First-principles data

[GW (G₀W₀@LDA)] calcium titanate (space group R3m), same cell size and shape as SrTiO3: calculated direct band gap = 4.897 eV [experimental value: unstrained CaTiO3 (orthorhombic perovskite, Pnma): smallest direct gap = 3.5 eV (Gamma-Gamma, approximate)]
[GGA-PBE] SnSi3C2Ge2 (space group Cm) (remark: doubtful: it includes the strain energy of another functional's geometry): formation energy from the elements = 0.3 eV/atom
[GGA-PBEsol] Mn2OSe (space group P-4m2), (001) in-plane biaxial strain of -2%: lattice parameter a = 3.578 Å, c-axis length = 4.853 Å, ρ = 5.477 g/cm3, average nearest-neighbor distance = 2.066 Å, d_min(Se–first shell) = 2.462 Å, longest Se bond length in the first coordination shell = 2.462 Å
[PET-OMat-S (machine-learned potential)] Cu4Pt (space group R-3m): K_0 = 160 GPa
[GGA-PBE] Na2H2OS (space group Pm) (remark: doubtful: it includes the strain energy of another functional's geometry): formation energy from the elements = -1.0 eV/atom
[r²SCAN] ordered AlTe0.5Se0.5, two-dimensional structure: calculated E_g = 2.0 eV
[GGA-PBEsol] Al2YLaO6 (space group P-3m1): K_0 = 168 GPa
[MACE-MPA-0 (machine-learned potential)] SnGe (space group P63mc): V/N = 29 Å³ per atom
[PBE+D3(BJ)] InBi3S3Se3 (space group R3m), (001) in-plane biaxial strain of -2%: V/N = 26 Å³ per atom
[r²SCAN] Ni2Rh3LiO8 (space group Cm): magnetic moment per atom = 0.0 μB/atom
[optB88-vdW] Sc2GaAl3N6 (space group Cm): formation energy from the elements = -1.5 eV/atom
[GGA-PBE] MoVN2 (space group P-6m2), uniaxial strain ∥ [11-20]: +0.5%: V/N = 9 Å³ per atom
[PET-OMat-S (machine-learned potential)] O3-lithium chromium oxide (remark: not the ground state): V/N = 9 Å³ per atom [experimental value: volume = 8.76 Å³/atom (diffraction)]
[GGA-PBEsol] In2S3 (space group Cc): V/N = 25 Å³ per atom [experimental value: In2S3 (R-3c): volume = 21.83 Å³/atom (diffraction)]
[GGA-PBE] PbSiCSn (space group P3m1): V/N = 23 Å³ per atom
[LDA] ordered CaSn0.5Ge0.5F4 (space group P4mm), same cell size and shape as Sr2SnGeF8: calculated direct band gap = 3.919 eV
[GGA-PBEsol] SnSi2O6 (space group C2), uniaxial strain ∥ [001]: +2% (remark: doubtful): hole effective mass m_h* harmonically averaged over directions = 3.342 m0
[GGA-PBEsol] Si2GeSn (space group R3m), -3.6% biaxial strain in the (0001) plane: V/N = 23 Å³ per atom
[r²SCAN] TiCo2Be (space group Fm-3m): arithmetic mean of the Voigt and Reuss shear moduli = 126.0 GPa, E_VRH = 314.6 GPa, elastic constant C11 = 366.7 GPa, elastic constant C12 = 128.4 GPa, elastic constant C44 = 130.9 GPa, isotropic Poisson ratio (VRH) = 0.248
[LDA] Pb3P2As4I4 (space group P3m1) (remark: doubtful: it includes the strain energy of another functional's geometry): formation energy from the elements = 0.1 eV/atom
[Stillinger-Weber (force field)] Hg2CdS3 (space group C222): V/N = 25 Å³ per atom
[GFN1-xTB (tight binding)] Ga2AlInAs3Sb (space group Pmm2), -4.5% biaxial strain in the (010) plane, other dimensions held: strain energy per atom = 49.98 meV/atom, average in-plane stress (tensile positive) = -7.686 GPa
[GGA-PBE] spinel cadmium chromium sulfide (space group Fd-3m), ε_biax = +2.25% in the (001) plane, all other strains zero: average nearest-neighbor distance = 2.462 Å, d_min(Cd–first shell) = 2.567 Å, longest Cd bond length in the first coordination shell = 2.567 Å
[r²SCAN] WMoCo6 (space group P-6m2) (remark: doubtful: it includes the strain energy of another functional's geometry): formation energy from the elements = 0.1 eV/atom
[rev-vdW-DF2] ordered Si1.5Ge0.5C (space group P3m1): lattice parameter a = 3.035 Å, c-axis length = 20.85 Å, ρ = 3.611 g/cm3, average nearest-neighbor distance = 1.984 Å
[GGA-PBE] ordered Mg0.75Hg0.25S0.5Se0.5 (space group Cm), same cell size and shape as Cd3HgS2Se2: calculated direct band gap = 1.059 eV
[GGA-PBE] titanium nitride, same cell size and shape as ZrN: mean density of states in a window of roughly ±0.2 eV centred on E_F = 0.583 states/eV per atom, Fermi velocity averaged over the Fermi surface = 5.477 10⁵ m/s
[GGA-PBE] TiGeO4 (space group P-4m2): formation energy from the elements = -2.2 eV/atom
[LDA] GeBiSbTe4 (space group R3m), (0001) in-plane biaxial strain of -2%: calculated E_g = 0.0 eV [experimental value: unstrained GeBiSbTe4 (trigonal, R-3m): band gap = 0.2 eV]
[GGA-PBEsol] VSiC2 (space group P63mc): V/N = 11 Å³ per atom
[GGA-PBE] rock-salt vanadium nitride (space group Fm-3m): K_0 = 316 GPa [experimental value: VN (B1, Fm-3m): bulk modulus = 268 GPa (film on MgO substrate, may not reflect bulk value)]
[GFN1-xTB (tight binding)] In2PAs (space group I-42d): arithmetic mean of the Voigt and Reuss shear moduli = 19.53 GPa, E_VRH = 52.83 GPa, elastic constant C11 = 76.53 GPa, elastic constant C12 = 50.77 GPa, elastic constant C13 = 51.26 GPa, elastic constant C33 = 76.62 GPa